Na4Al3Si3O12Cl (P-43n): theory against experiment

### Bulk modulus
| source | value | notes |
|---|---|---|
| r2SCAN meta-GGA | 59.1 GPa | calculated |
| r2SCAN+rVV10 | 61 GPa | calculated |
| measured | 49 GPa | sodalite |
| measured | 52 GPa | sodalite, single crystal, K' assumed 4, DAC single-crystal XRD |

### Static dielectric constant
| source | value | notes |
|---|---|---|
| r2SCAN+rVV10 | 4.8 | calculated |
| r2SCAN meta-GGA | 4.8 | calculated |
| measured | 6.8 | sodalite |

### Formation energy
| source | value | notes |
|---|---|---|
| r2SCAN+rVV10 | -2.94 eV/atom | calculated |
| r2SCAN meta-GGA | -2.919 eV/atom | calculated |
| measured | -13458 kJ/mol for Na8Al6Si6O24Cl2, or -3.0322 eV/atom | formation enthalpy, sodalite, 298.15 K |

### Volume
| source | value | notes |
|---|---|---|
| r2SCAN meta-GGA | 15.16 Å³/atom | calculated |
| r2SCAN+rVV10 | 14.99 Å³/atom | calculated |
| measured | 15.26 Å³/atom | 301 K, diffraction |

### Density
| source | value | notes |
|---|---|---|
| r2SCAN meta-GGA | 2.31 g/cm³ | calculated |
| r2SCAN+rVV10 | 2.33 g/cm³ | calculated |
| measured | 2.28 g/cm³ | sodalite |
| measured | 2.3 g/cm³ | sodalite, natural mineral |
| measured | 2.27 g/cm³ | sodalite, mean specific gravity of gem material |
| measured | 2.24 g/cm³ | sodalite, specific gravity |

### Lattice thermal conductivity at 300 K
| source | value | notes |
|---|---|---|
| Boltzmann equation in r2SCAN | 4.64 W/(m K) | calculated |
| r2SCAN meta-GGA | 4.5 W/(m K) | calculated |
| measured | 2.51 W/(m K) | thermal conductivity, sodalite, 298 K |